Formula  Symmetry  observed  Method  Remark  Result
Nd3BiO6  R-3  -  HSE06  4f levels left out  calculated min. direct gap 3.86 eV
pyrite-type cadmium peroxide  -  -  r²SCAN  -  calculated min. direct gap 1.95 eV
monoclinic double perovskite strontium yttrium niobate  -  band gap = 3.9 eV (powder, diffuse reflectance)  HSE06  -  calculated min. direct gap 4.92 eV
ilmenite cadmium metastannate  No. 148  band gap = 3.07 eV (ilmenite)  HSE06  -  calculated min. direct gap 2.87 eV
SrHfGeO5  C2/c  -  HSE06  -  calculated min. direct gap 5.49 eV; density 6.18 g cm⁻³; energy relative to the most stable decomposition products -17 meV/atom
BiInTe  Pnma  -  HSEsol  -  calculated min. direct gap 0.88 eV; density 7.38 g cm⁻³; energy relative to the most stable decomposition products -7 meV/atom
monoclinic TlUO2(HSeO3)(SeO3)  No. 14  -  HSE06  -  calculated min. direct gap 3.86 eV
rhombohedral calcium uranate  -  density = 7.45 g/cm³  HSE06  -  calculated min. direct gap 4.22 eV; density 7.52 g cm⁻³; energy relative to the most stable decomposition products -69 meV/atom
BaSr2(PO4)2  R-3m  -  HSE06  -  calculated min. direct gap 7.54 eV; calculated Eg (with SOC) 7.36 eV
ilmenite-type sodium niobate  -  NaNbO3 (Pbcm): smallest direct gap = 4.45 eV (295 K, spectroscopic ellipsometry)  HSE06  -  calculated min. direct gap 5.66 eV
cubic lead zirconate  -  density = 7.9826 g/cm³ (cubic perovskite, 520 K, X-ray density from lattice constant)  PBE0  -  calculated min. direct gap 4.15 eV; density 8.06 g cm⁻³; energy relative to the most stable decomposition products 98 meV/atom
willemite-type zinc germanate  -  band gap = 4.68 eV, density = 4.82 g/cm³ (hexagonal)  HSE06  -  calculated min. direct gap 4.05 eV; calculated Eg (with SOC) 4.04 eV; density 4.72 g cm⁻³; energy relative to the most stable decomposition products -47 meV/atom
monoclinic silver carbonate  No. 11  density = 6.077 g/cm³ (monoclinic, 293 K)  HSE06  -  calculated min. direct gap 2.81 eV; density 5.57 g cm⁻³; energy relative to the most stable decomposition products -62 meV/atom
hexagonal Ca3AsP2  No. 189  -  HSE06+D3  -  calculated min. direct gap 1.70 eV; density 3.02 g cm⁻³; energy relative to the most stable decomposition products 11 meV/atom
tetragonal ZnBeTe2  No. 122  -  HSE06  -  calculated min. direct gap 2.87 eV
CuBe2GaSe4  I-4  -  HSE06  -  calculated min. direct gap 2.47 eV; calculated Eg (with SOC) 2.37 eV; density 5.00 g cm⁻³; energy relative to the most stable decomposition products 19 meV/atom
trigonal BiPdSbO6  No. 149  -  HSE06  -  calculated min. direct gap 2.58 eV
pyrochlore gadolinium zirconate  -  -  HSE06  -  calculated min. direct gap 4.79 eV; density 6.87 g cm⁻³; energy relative to the most stable decomposition products 15 meV/atom
orthorhombic perovskite scandium chromite  -  -  HSE06  -  calculated min. direct gap 4.34 eV
hexagonal Al2BP3O12  No. 176  -  r2SCANh  -  calculated min. direct gap 7.94 eV; density 3.02 g cm⁻³; energy relative to the most stable decomposition products 13 meV/atom
orthorhombic Cs2P3  No. 69  -  HSEsol  -  calculated min. direct gap 1.38 eV; calculated Eg (with SOC) 1.38 eV; density 3.43 g cm⁻³; energy relative to the most stable decomposition products -40 meV/atom
orthorhombic potassium perbromate  No. 62  -  HSE06  -  calculated min. direct gap 5.93 eV; density 2.90 g cm⁻³; energy relative to the most stable decomposition products 313 meV/atom
trigonal SrAs2O6  No. 162  -  HSE06  -  calculated min. direct gap 5.87 eV
B8 barium oxide  -  BaO (Fm-3m): band gap = 4.2 eV (single crystal); BaO (NaCl type, Fm-3m): smallest direct gap = 3.98 eV (single crystal, 2 K, direct gap at X point)  HSE06  -  calculated min. direct gap 3.84 eV; calculated Eg (with SOC) 3.80 eV